Simulation summary

Task: estimate the PET-OMat-S (machine-learned potential) result for VTaC (No. 156).
Answer: average volume per atom 12 A^3/atom

Task: estimate the PBE result for AlBN2 (No. 156).
Answer: average volume per atom 8 A^3/atom

Q: What does PBEsol give for palladium silicide (Pd2Si) (No. 225)?
A: The average volume per atom is 15 A^3/atom.
In the lab, Pd2Si (P-62m) shows a volume of 13.94 Å³/atom (diffraction).

Task: estimate the r2SCAN result for ordered Cd0.5Zn0.5Te (No. 156).
Answer: average volume per atom 32 A^3/atom

Q: What does PBE give for Pt6CoNiSi8 (Cm) (+2% biaxial strain in the (001) plane)?
A: The average volume per atom is 15 A^3/atom.

Task: estimate the PBE+D3(BJ) result for Au2ClI (P4mm).
Answer: average volume per atom 25 A^3/atom

Q: What does PBEsol give for Ga2Sc2SbN5 (No. 119)?
A: The average volume per atom is 14 A^3/atom.

Q: What does PBEsol give for InSc2N3 (No. 12) (ordering with C2/m symmetry, 39% of pairs unlike)?
A: The average volume per atom is 12 A^3/atom.